Computed values

| Crystal | Space group | measured | Theory | Result |
|---|---|---|---|---|
| lead lanthanum telluride (Pb3LaTe4) | Pm-3m | - | r²SCAN+rVV10 | calculated VBM–CBM gap 0.00 eV |
| potassium barium bismuth oxide (KBa3Bi4O12) | Pmm2 | - | DFT (r2SCAN) | average volume per atom 16.1 Å^3/atom |
| TlLaTeO6 | P312 | - | DFT (r2SCAN) | average volume per atom 14.9 Å^3/atom |
| tungsten cobalt phosphide (WCoP2) | P63/mmc | - | DFT (r2SCAN) | phonon-limited resistivity at 300 K along the most conductive direction (r2SCAN) 19.50 μΩ-cm |
| scandium molybdenum boride (ScMoB4) | Cmmm | - | time-dependent LDA | energy of the dominant peak in the electron energy-loss spectrum from time-dependent DFT 22.3 eV |
| KCaI2Br | Cmcm | - | a fit to the RPA's screening (on r²SCAN's bands) | inverse screening length 1.19 Å⁻¹ |
| Mg2ZnTeO6 | P1 | - | a calculation of effective masses (r²SCAN on PBE0's structure, without spin-orbit coupling) | lightest principal electron mass 0.37 m_0; m*e along the heaviest axis 0.39 m_0; m*_DOS,e 0.37 m_0; interband spacing to the next-higher band at the electron band edge 2.11 eV; smallest splitting between the lowest and next conduction bands near the conduction band minimum 2.00 eV; magnitude of the exchange splitting of the conduction band edge 0.00 eV |
| LaRuSi3 | I4mm | - | DFT (r2SCAN) | magnetization M 0.00 μ_B/atom |
| LiAlSeS | Cc | - | hybrid DFT (HSE06) | calculated VBM–CBM gap 4.19 eV |
| Ti2Se2S | Immm | - | DFT-PBEsol | enthalpy of formation -1.27 eV/atom |
| Na3Br3(ClO2)2 | C2/m | - | DFT (r2SCAN) | enthalpy of formation -0.73 eV/atom |
| sodium zinc scandium selenide (NaZnScSe3) | Pnma | - | r²SCAN+rVV10 | frequency of the lowest-lying optical mode 14 cm-1; highest Γ-point phonon frequency including LO–TO splitting 299 cm-1; summed width of the hyperbolic frequency windows 165 cm-1; lowest polar phonon frequency 62 cm-1 |
| lutetium tin selenide (Lu2SnSe4) | Fd-3m | - | r²SCAN+rVV10 | effective mass of electrons 0.68 m_0 |
| SnSeS | R-3m | - | rev-vdW-DF2 | enthalpy of formation -0.37 eV/atom |
| Ca3O2Te | P-3m1 | - | DFT (r2SCAN) | density 4.10 g/cc; signed distance to the hull of all other phases (positive above) 332 meV per atom; cohesive energy of the solid 4.82 eV/atom |
| BeCN2 | Cmc21 | - | DFT (r2SCAN) | highest piezoelectric coupling k² for thickness-longitudinal vibration 0.6 %; highest longitudinal piezoelectric charge constant 1.0 pC/N; highest longitudinal piezoelectric stress constant 0.58 C/m²; g33,max 10.8 mV m/N; hydrostatic piezoelectric charge coefficient 0.3 pC/N; largest shear component of the piezoelectric tensor dij 2.6 pC/N |
| KNH2 | P21/m | - | the Bethe-Salpeter equation (on r²SCAN's bands) | Bethe-Salpeter binding energy Eb of the first singlet exciton 0.959 eV; splitting between the lowest singlet and the lowest bright exciton 0.000 meV; total oscillator strength f_tot of the first bright exciton 1.40 per nm³; lowest bright exciton oscillator strength for optimally polarised light 4.2 per nm³; exciton singlet–triplet splitting 253.0 meV |
| lanthanum carbide (LaC8) | P6/mmm | - | DFT (r2SCAN) | average volume per atom 11.3 Å^3/atom |
| TaOI2 | C2/m | - | r²SCAN+rVV10 | enthalpy of formation -1.47 eV/atom |
| La12PdGa3 | Im-3m | - | DFT (r2SCAN) | enthalpy of formation -0.27 eV/atom |
| Bi2IBr | C2/m | BiBr0.5I0.5 (alloy, C2/m): band gap = 0.1 eV (77 K, laser ARPES on cleaved) | r²SCAN+rVV10 | calculated VBM–CBM gap 0.77 eV |
| CuAlGeSiAs4 | I-4 | - | DFT (r2SCAN) | highest hole effective mass in any crystal direction 0.40 m_0; energy separation to the next band at the valence band maximum 0.00 eV; smallest splitting between the lowest and next conduction bands near the conduction band minimum 0.22 eV; smallest energy separation to the next band among states near the valence band maximum 0.00 eV; mean effective mass m* of the heavier charge carrier 0.50 m_0 |
| cobalt rhodium copper boride (Co2Rh2CuB2) | Cmmm | - | DFT-PBEsol | average volume per atom 10.0 Å^3/atom |
| AlAsO4 | I-4 | AlAsO4 (alarsite, P3121): density = 3.32 g/cm³ | hybrid DFT (HSE06) | calculated min. direct gap 6.58 eV; density 2.73 g/cc; signed distance to the hull of all other phases (positive above) -123 meV per atom |